Task: estimate the r²SCAN result for Pb2ZrNbO6 (P4mm) (+1.2% biaxial strain in the (001) plane).
Answer: calculated Eg 0.00 eV

Task: estimate the PBE result for AlInGa4P4As2 (Cm, no. 8).
Answer: calculated Eg 1.26 eV

Task: estimate the r2SCAN+rVV10 result for ordered Ti1.5Zr0.5N (Amm2, no. 38) (at 15 GPa).
Answer: calculated Eg 0.00 eV

Q: What does PBEsol give for Ag2GeO2 (C2/c, no. 15) (+2% uniaxial strain along [001])?
A: The calculated Eg is 1.24 eV.

Q: What does PBE0@PBE give for cubic perovskite BaSnO3 (-1.5% uniaxial strain along [001])?
A: The calculated Eg is 2.82 eV.
As measured, unstrained BaSnO3 (perovskite, Pm-3m) has a band gap of 3.1 eV.

Q: What does HSE03 give for MgGeN2 (P3m1, no. 156) (+0.5% biaxial strain in the (0001) plane)?
A: The calculated Eg is 0.95 eV.
Experiment gives MgGeN2 (Pna21) a band gap of 4.28 eV (film, optical transmittance).

Q: What does PBE0@PBE give for Sn2GeSeTe2 (P21/m) (remark: doubtful: the step to a band edge, which was taken from another method's bands, may not hold here)?
A: The calculated Eg is 0.86 eV.

Q: What does r2SCANh give for In6SbAs5 (P3m1, no. 156) (-2% uniaxial strain along [0001]) (remark: doubtful: the run may have ended in a false, metastable or unconverged electronic or spin state)?
A: The calculated Eg is 0.21 eV.